Calculated properties

Formula	Space group	System	measured	Theory	Result
tetragonal indium monobismuthide (InBi)	P4/nmm, #129	uniaxial strain ε = +1% along [110]	-	PBEsol	E(ε) − E(0) 0.473 meV atom⁻¹; stress along the uniaxial loading direction (positive for tension) 0.512 GPa
rhombohedral Pb$_3$SnHgSe$_5$	R3m, #160	-	-	evGW0@r2SCAN	calculated lowest direct bandgap 0.503 eV
tetragonal CoPt$_3$	P4/nmm, #129	-	-	PET-OMat-S (machine-learned potential)	K$_0$ 221 GPa
rhombohedral La$_2$Co$_{17}$	R$\bar{3}$m, #166	-	-	r2SCAN	density of electronic states g(E) within roughly 0.4 eV on either side of the Fermi level 0.990 states/eV per atom; degree of spin polarisation around E$_F$ -69.33 %; maximum local spin moment 1.826 μ_B
tetragonal WMoO$_6$	P4/mmm, #123	-	-	r2SCAN	formation energy per atom -2.14 eV per atom
Pt3Ir2Al	Cmmm	-	-	HISS	density of electronic states g(E) within roughly 0.4 eV on either side of the Fermi level 0.600 states/eV per atom
AlB2-type chromium diboride	-	uniaxial strain ε = +0.5% along [0001]	-	LAK	net spin moment 0.00 μB/atom
trigonal InGaN$_2$	P$\bar{3}$m1, #164	-	-	PBEsol	atomic volume 11.0 Å3/atom
hexagonal ZnAl$_2$B$_6$	P6/mmm, #191	-	-	PET-OMAD-S (machine-learned potential)	atomic volume 8.6 Å3/atom
C14H12Br4	P-1	at 1.5 GPa	-	PBEsol0	calculated energy band gap 3.82 eV
triclinic C$_{12}$H$_{36}$Cl$_{12}$O$_6$S$_6$Tc$_3$	P$\bar{1}$, #2	-	-	rVV10	net spin moment 0.12 μB/atom
monoclinic Cr$_3$SnO$_8$	P2, #3	-	-	PET-OMat-S (machine-learned potential)	K$_0$ 175 GPa
orthorhombic WMn$_2$B$_4$	Immm, #71	-	-	LDA	net spin moment 0.46 μB/atom
rhombohedral manganic oxide (Mn$_2$O$_3$)	R$\bar{3}$, #148	-	Mn2O3 (Pbca): ordered moment = 4.2 μB (for Mn, 2 K, neutron powder diffraction)	SCAN+rVV10	maximum local spin moment 4.641 μ_B
trigonal Au$_3$Ag$_4$Zn$_2$In$_3$	P3m1, #156	-	-	PBEsol	formation energy per atom 0.01 eV per atom
tetragonal Li$_5$CuO$_2$Te	P4/mmm, #123	-	-	MN15-L	calculated lowest direct bandgap 1.355 eV